DFT results

| crystal | symmetry | system | functional | remark | result | measured |
|---|---|---|---|---|---|---|
| alpha-tricalcium dinitride | - | - | r2SCAN | - | net magnetic moment 0.00 μB/atom | - |
| TiTa2C3 | Immm | - | r2SCAN | - | formation energy -0.85 eV/atom | - |
| cobalt(II) aluminate (CoAl2O4) | Fd-3m | (100)-oriented surface | r2SCAN | may be polar | surface energy 1.88 J/m2 | - |
| ordered W0.875Mo0.125 | R-3m | - | r2SCAN | - | density 18.08 g/cm³; energy above competing phases -1 meV/atom; cohesive energy 7.68 eV/atom; states at Fermi level 0.37 per eV per atom | - |
| Ge2Sb2Ti5 | Cmce | - | r2SCAN | - | bulk modulus 118 GPa | - |
| ordered ScSe0.5S0.5 | R3m | - | r2SCAN | - | volume 19.0 Å³/atom | - |
| Ba3N4W | Pbca | - | r2SCAN | - | density 6.24 g/cm³; energy above competing phases -193 meV/atom; cohesive energy 5.29 eV/atom | - |
| Ru5Si3Zr2 | Cmc2_1 | (111)-oriented surface | r2SCAN | - | surface energy 2.39 J/m2 | - |
| O2P2Sr5 | P4/mmm | - | the RPA on the bulk modulus (on r²SCAN's orbitals) | - | bulk modulus by the RPA 57.2 GPa | - |
| SmCrTeO6 | P-31c | - | HSE06 | - | formation energy -2.21 eV/atom | - |
| Pt2Si3 | P6_3/mmc | (10-11)-oriented surface | r2SCAN | - | surface energy 1.26 J/m2 | - |
| CsN2V | Fd-3m | - | r2SCAN | - | formation energy -0.97 eV/atom | - |
| GaNi3Sc3 | Cmcm | (011)-oriented surface, no spin | r2SCAN | - | work function 3.20 eV | - |
| Zn11Zr3 | Immm | - | r2SCAN | - | formation energy -0.28 eV/atom | - |
| Ga2Te2Se | Imm2 | - | r²SCAN+rVV10 | - | calculated band gap 1.41 eV | Ga2Te2Se (defect zincblende, vacancies without long-range order, F-43m): band gap = 1.27 eV (optical transmission and reflectance) |
| NiAs-type AuSn | - | (11-22)-oriented surface | r2SCAN | - | work function 4.43 eV | - |
| Bi4Pd4Zr3 | P-43m | - | r2SCAN | - | bulk modulus 98 GPa | - |
| Ti5Sn | Cmmm | (131) surface | r2SCAN | - | surface energy 1.70 J/m2 | - |
| Ca2SnGe2 | P4/mbm | - | r²SCAN+rVV10 | - | net magnetic moment 0.00 μB/atom | - |
| B4Ga8O18 | Cm | - | r2SCAN | - | volume 11.3 Å³/atom | - |
| CaO6RuSrY | P2_1 | - | r2SCAN | - | bulk modulus 150 GPa | - |
| Co4GaY4 | C2/m | - | r2SCAN | the magnetic order is undecided | net magnetic moment 0.37 μB/atom | - |
| Bi2F7Tl | P2_1/c | (011)-oriented surface | r2SCAN | - | ionization energy 7.45 eV | - |
| AuGaSe2 | Cc | - | r²SCAN+rVV10 | - | density 7.41 g/cm³; energy above competing phases 43 meV/atom; cohesive energy 3.47 eV/atom | - |